Benchmark for NpCuPO (P4/nmm)

Volume
- calculated, DFT-LDA: 13.57 Å³/atom
- calculated, DFT (PBEsol): 13.88 Å³/atom
- calculated, MACE-MPA-0 (machine-learned potential): 14.78 Å³/atom
- calculated, DFT (PBE): 14.61 Å³/atom
- calculated, PET-OMat-S (machine-learned potential): 14.53 Å³/atom
- calculated, SevenNet-0 (machine-learned potential): 14.61 Å³/atom
- calculated, DFT (r2SCAN): 14.83 Å³/atom
- expt.: 14.57 Å³/atom (100 K, diffraction)

Lattice constant c
- calculated, DFT (PBEsol): 8.058 Å
- expt.: 8.189 Å (single crystal, 100 K, single-crystal X-ray diffraction)
- expt.: 8.189 Å (100 K, diffraction)

Lattice constant a
- calculated, DFT (PBEsol): 3.718 Å
- expt.: 3.773 Å (single crystal, 100 K, single-crystal X-ray diffraction)